First-principles data

With DFT-PBEsol, we obtain for hexagonal MgS in P63mc (biaxially strained by +3% in the (0001) plane) a volume of 23.3 Å³ per atom. In experiments on unstrained MgS (Fm-3m), the volume is 17.61 Å³/atom (diffraction).

With DFT (LDA), we obtain for wurtzite AlN in P63mc (+1.6% uniaxial strain along [0001]) a volume of 10.4 Å³ per atom. In the lab, unstrained AlN (P63mc) shows a volume of 10.43 Å³/atom (diffraction).

Calculations on orthorhombic WMo2ReS8 in Pmm2 (ε_[010] = +2.4%, uniaxial) with rev-vdW-DF2 yield a volume of 18.2 Å³ per atom.

Calculations on Si2GeSn in P3m1 (-3% biaxial strain in the (0001) plane) with DFT-r2SCAN yield a volume of 23.1 Å³ per atom.

Calculations on hexagonal CuIn3 in P63/mmc with PET-OMat-S (machine-learned potential) yield a volume of 23.6 Å³ per atom.

Calculations on Ba3Ru2O7 in I4/mmm with MACE-MPA-0 (machine-learned potential) yield a volume of 14.9 Å³ per atom.

Calculations on orthorhombic Ti3NiSi4 in Pmc21 (biaxially strained by -1% in the (001) plane) with DFT-PBE yield a volume of 14.3 Å³ per atom.

With DFT-PBEsol, we obtain for orthorhombic MnHg2Ga2 in Fmmm (remark: not the ground state) a volume of 19.8 Å³ per atom.

With DFT-r2SCAN, we obtain for Cs2AgSbBr6 double perovskite a volume of 35.4 Å³ per atom.

With MACE-MPA-0 (machine-learned potential), we obtain for IrCo3 in Pmm2 a volume of 12.0 Å³ per atom.

With DFT-PBEsol, we obtain for orthorhombic AuIn in Cmmm (at 4.5 GPa) a volume of 19.3 Å³ per atom.

With SevenNet-0 (machine-learned potential), we obtain for trigonal FeNiO2 in P3m1 (biaxially strained by -3.6% in the (0001) plane) a volume of 9.6 Å³ per atom.

With DFT (LDA), we obtain for anatase-type SnO2 in I41/amd a volume of 13.4 Å³ per atom. Experimentally, SnO2 (P42/mnm) has a volume of 11.91 Å³/atom (diffraction).

With SevenNet-l3i5 (machine-learned potential), we obtain for orthorhombic Sr6SiGeO2 in Imm2 a volume of 26.2 Å³ per atom.

Calculations on AgLiCaS2 in I-4m2 with PET-OMat-S (machine-learned potential) yield a volume of 23.1 Å³ per atom.

Calculations on orthorhombic Ge5C3 in Amm2 (at 10 GPa) with DFT-PBE yield a volume of 14.1 Å³ per atom.